Measurements on NiAl (Pm-3m) find a volume of 11.96 Å³/atom (diffraction).
Q: What does DFT-PBEsol give for B2 NiAl?
A: The V/N is 11.7 A^3/atom.

Q: What does DFT (r2SCAN) give for Mg4AuSn (#62)?
A: The V/N is 21.2 A^3/atom.

Task: estimate the DFT (r2SCAN) result for Ti5O (#15).
Answer: V/N 14.9 A^3/atom

Q: What does DFT (r2SCAN) give for Ti4CuN2 (#63)?
A: The V/N is 12.0 A^3/atom.

Q: What does DFT (r2SCAN) give for Sc2S3 (Fddd)?
A: The V/N is 21.4 A^3/atom.

Task: estimate the DFT (r2SCAN) result for beta-HgCrO4.
Answer: V/N 15.0 A^3/atom

Task: estimate the DFT (r2SCAN) result for Gd2Te3 (#62).
Answer: V/N 31.4 A^3/atom

Q: What does DFT (r2SCAN) give for Ga2TcCl6 (#225)?
A: The V/N is 25.1 A^3/atom.

In experiments on Ba8V7O22 (R-3m), the volume is 14.90 Å³/atom (diffraction).
Q: What does DFT (r2SCAN) give for Ba8V7O22 (R-3m)?
A: The V/N is 15.0 A^3/atom.

Task: estimate the r2SCAN+rVV10 result for AgMg2AlS4 (#121).
Answer: V/N 21.7 A^3/atom

Task: estimate the DFT (r2SCAN) result for Sc2ZnSi3 (#69).
Answer: V/N 16.7 A^3/atom

Task: estimate the HSEsol result for CuCd2GaTe4 (#82).
Answer: V/N 30.1 A^3/atom

Q: What does DFT (r2SCAN) give for Cu3PSe2S2 (#31)?
A: The V/N is 18.6 A^3/atom.

Task: estimate the DFT (r2SCAN) result for HgCrTeO6 (C2/c).
Answer: V/N 13.0 A^3/atom

Q: What does DFT (r2SCAN) give for Ti6VIr5 (#65)?
A: The V/N is 14.7 A^3/atom.

Q: What does HSEsol give for SrSn3Se4 (#6)?
A: The V/N is 27.0 A^3/atom.

Task: estimate the r2SCAN+rVV10 result for PrSmS3 (#148).
Answer: V/N 27.7 A^3/atom

Experimentally, TaSiAs (P4/nmm) has a volume of 16.03 Å³/atom (diffraction).
Task: estimate the DFT (r2SCAN) result for TaSiAs (#129).
Answer: V/N 16.1 A^3/atom

Task: estimate the DFT (r2SCAN) result for MgZn4Te5 (I-4).
Answer: V/N 29.6 A^3/atom

Q: What does DFT (r2SCAN) give for Pr2Pd4P3 (#119)?
A: The V/N is 18.5 A^3/atom.

Q: What does DFT (r2SCAN) give for Nb2Ru5SiB2 (P4/mbm)?
A: The V/N is 12.5 A^3/atom.

Q: What does r2SCAN+rVV10 give for Sr3Mg2Sb4 (#12)?
A: The V/N is 31.7 A^3/atom.

Task: estimate the DFT (r2SCAN) result for Pd3Zn4 (#148).
Answer: V/N 14.0 A^3/atom

Q: What does HSEsol give for BaCdSe2 (#62)?
A: The V/N is 29.1 A^3/atom.